Within r²SCAN, orthorhombic AgNaAs (Imm2, No. 44) is found to have a volume of 20.3 Å³ per atom.
Within r²SCAN, α-Sr2CrO4 (I4/mmm) is found to have a volume of 12.8 Å³ per atom. Experiment gives Sr2CrO4 (Pna21) a volume of 14.80 Å³/atom (diffraction).